Computed values

- In2Ga6Se5S3 (space group P3m1), +0.8% uniaxial strain along [11-20]: HSE06@PBE calculated minimum direct energy gap 1.407 eV
- cubic RbAlO2 (space group Fd-3m, No. 227), +0.8% (001) biaxial strain: HSE06@PBE calculated minimum direct energy gap 5.069 eV
- trigonal CdZnSe2 (space group P3m1, No. 156): PBEsol calculated minimum direct energy gap 0.627 eV [experiment: CdZnSe2 (alloy, F-43m): band gap 2.1 eV (experimental value quoted from Adachi's 2009 compilation)]
- rutile MgF2 (space group P42/mnm), -1.5% biaxial strain in the (001) plane: HSE06@PBE calculated minimum direct energy gap 9.208 eV [experiment: unstrained MgF2 (P42/mnm): band gap 12.2 eV]
- Bi3AsSe6, sheet, +2.4% uniaxial strain along a shortest lattice vector: PBE0@PBE calculated minimum direct energy gap 2.174 eV
- YTaO4 (space group Pbcn): PBE0@PBE calculated minimum direct energy gap 6.005 eV [experiment: YTaO4 (C2/c): band gap 5.0 eV (transmittance)]
- Ba2ZrTiO6 (space group P4/mmm): r2SCAN+SOC calculated minimum direct energy gap 2.766 eV
- β-Ga2O3, +0.75% (010) biaxial strain: PBEsol calculated minimum direct energy gap 2.166 eV [experiment: unstrained Ga2O3 (β, C2/m): smallest direct gap 4.9 eV (ARPES)]
- monoclinic InGa3N4 (space group Pc, No. 7): GLLB-SC calculated minimum direct energy gap 1.887 eV [experiment: In0.25Ga0.75N (alloy, wurtzite, P63mc): band gap 2.71 eV (film, spectroscopic ellipsometry)]
- WMoS2Se2 (space group Pm), -1.5% biaxial strain in the (001) plane: HSE06@PBE calculated minimum direct energy gap 1.820 eV [experiment: WMoS2Se2 (alloy, P63/mmc): optical gap 1.74 eV (nanostructure, UV-Vis absorbance)]
- hexagonal Hg3AsSe4I (space group P6_3mc, No. 186), sheared by +1.12% between the [1-100] and [11-20] axes: PBE+D3(BJ) calculated minimum direct energy gap 1.175 eV
- rhombohedral HfSiC2 (space group R3m, No. 160): RPBE calculated minimum direct energy gap 1.314 eV
- alpha-HgS, -1% (0001) biaxial strain: GW (G0W0@PBE) calculated minimum direct energy gap 1.871 eV [experiment: unstrained HgS (red HgS, P3121): band gap 2.1 eV]
- monoclinic InGa3Al2N6 (space group Cm, No. 8): WC calculated minimum direct energy gap 1.648 eV
- trigonal InGaPAs (space group P3m1, No. 156), -1% [0001] uniaxial strain: GW (G0W0@PBE) calculated minimum direct energy gap 0.585 eV
- trigonal NaAsSeTe (space group P3m1, No. 156), lattice fixed to that of NaSbSeTe: mBJ calculated minimum direct energy gap 0.636 eV
- HfO2 (space group Pca21), +2% biaxial strain in the (001) plane: HSE06 calculated minimum direct energy gap 6.285 eV [experiment: unstrained HfO2 (monoclinic, P21/c): smallest direct gap 5.61 eV (powder, 300 K, diffuse reflectance)]
- cubic NaTaO3 (space group Pm-3m, No. 221), -1.5% [001] uniaxial strain: GW (G0W0@PBE) calculated minimum direct energy gap 4.260 eV [experiment: unstrained NaTaO3 (perovskite, Pnma): band gap 4.0 eV (powder, solid-state synthesis at 850 °C)]
- MgZnSeTe (space group P3m1): HSE06@PBE calculated minimum direct energy gap 2.537 eV
- rhombohedral NaHF2 (space group R-3m, No. 166): GW (G0W0@PBE) calculated minimum direct energy gap 11.43 eV
- trigonal MgZnAsF (space group P3m1, No. 156), pressure: 6 GPa: HSE06@PBE calculated minimum direct energy gap 2.047 eV
- Mg3ZnO4 (space group Pm-3m), at 20 GPa: GW (G0W0@PBE) calculated minimum direct energy gap 6.646 eV
- orthorhombic PbTiO3 (space group Amm2, No. 38): GW (G0W0@LDA) calculated minimum direct energy gap 3.759 eV
- orthorhombic Ba2TiSnO6 (space group Pmm2, No. 25), -1% (001) biaxial strain: WC calculated minimum direct energy gap 2.365 eV
- trigonal Sc2Ge2Te5 (space group P-3m1, No. 164), -2.25% (0001) biaxial strain: LDA calculated minimum direct energy gap 0.789 eV
- trigonal GaAlN2 (space group P3m1, No. 156), -0.5% (0001) biaxial strain: HSE06@PBE calculated minimum direct energy gap 4.008 eV
- tetragonal KLaTi2O6 (space group P4/mmm, No. 123): PBE calculated minimum direct energy gap 2.133 eV
- monoclinic W3MoS4Se4 (space group Cm, No. 8), -0.8% (100) biaxial strain: PBE0@PBE calculated minimum direct energy gap 2.430 eV
- cubic SrBaTi2O6 (space group Fm-3m, No. 225): PBEsol calculated minimum direct energy gap 1.751 eV [experiment: SrBaTi2O6 (alloy, Pm-3m): smallest direct gap 3.96 eV (film, optical transmittance)]
- tetragonal Ca2HfZrO6 (space group P4/mmm, No. 123): PBEsol calculated minimum direct energy gap 3.705 eV
- monoclinic Ge2STe (space group Pm, No. 6), +0.8% (001) biaxial strain: HSE06 (remark: doubtful) calculated minimum direct energy gap 0.509 eV
- monoclinic InGa3O6 (space group Cm, No. 8), -1% [100] uniaxial strain: HSE06@PBE calculated minimum direct energy gap 3.346 eV [experiment: In0.5Ga1.5O3 (alloy, monoclinic beta-Ga2O3 type (dominant), C2/m): band gap 4.55 eV (film)]